Simulation summary

compound, space group, system, functional, volume [Å³/atom], measured
sodium chromium oxide, #12, -, SevenNet-0 (machine-learned potential), 10.8, -
HCrO2, #87, -, MACE-MPA-0 (machine-learned potential), 10.4, HCrO2 (Pmn21): volume 7.82 Å³/atom (diffraction)
Ni2PI, #8, +1.2% equibiaxial strain in (001), PET-MAD-S 1.6 (machine-learned potential), 17.8, -
Ge2InGaTe5, #156, -, rev-vdW-DF2, 28.2, -